First-principles data

compound	symmetry	case	theory	V/N [Å³ per atom]	lab value
trigonal KAlSnO4 (potassium aluminum tin oxide)	P31c, trigonal	-	rSCAN	17	-
rhombohedral copper gallium sulfide (CuGaS2)	R-3m, rhombohedral	biaxial ε∥ = -1.5%, (0001) plane	DFT (PBEsol)	15	unstrained CuGaS2 (I-42d): volume 18.75 Å³/atom (diffraction)
rhombohedral Sc3InN4 (scandium indium nitride)	R-3m, rhombohedral	-	PET-OMAD-S (machine-learned potential)	11	-
trigonal GaTlSSe	P3m1, trigonal	-	MACE-MPA-0+D3(BJ) (machine-learned potential)	26	-
tetragonal ScBa2BiO6 (scandium barium bismuth oxide)	P4/mmm, tetragonal	-	DFT (PBEsol)	15	-
Hf3Ta2	P3m1	-	MACE-MPA-0 (machine-learned potential)	21	-
fcc nickel	-	-	DFT (PBE)	11	volume 10.94 Å³/atom (293 K, diffraction)
Cd3S2Se	P2/m	-0.8% biaxial strain in the (001) plane	PET-MAD-S 1.6 (machine-learned potential)	21	-